DFT results

ordered CdS₀.₄Se₀.₆ in I-4m2 by HSE → theoretical minimum direct band gap 1.637 eV
AgInP₂Se₆ in P-31c, atomically thin sheet, 1 layer by GW (G₀W₀@r2SCAN) → theoretical minimum direct band gap 2.789 eV
ordered CdSe₀.₂Te₀.₈ in I-4m2 by HSE03 → theoretical minimum direct band gap 1.200 eV; vs expt.: CdSe0.2Te0.8 (alloy, F-43m): band gap = 1.43 eV (photoluminescence)
H₃CdSI₃ in P1, atomically thin sheet, 1 layer by HISS → theoretical minimum direct band gap 4.288 eV, m_h* (harmonic average over directions) 1.166 m_e
Sb₂Se₃ (010) in P2₁/m, 8.0 Å film by GGA-PBEsol → theoretical minimum direct band gap 1.160 eV; vs expt.: bulk Sb2Se3 (Pnma): smallest direct gap = 1.22 eV
Cu₂CrSe₄ in I-42m, atomically thin sheet, 1 layer by HISS → theoretical minimum direct band gap 1.532 eV
YNbN2 in P63/mmc, (11-20) surface, 7.9 Å film by HISS (remark: doubtful) → theoretical minimum direct band gap 0.270 eV
MgCuP (10-10) in P-62m, 16.3 Å film by HSE (remark: doubtful) → theoretical minimum direct band gap 0.387 eV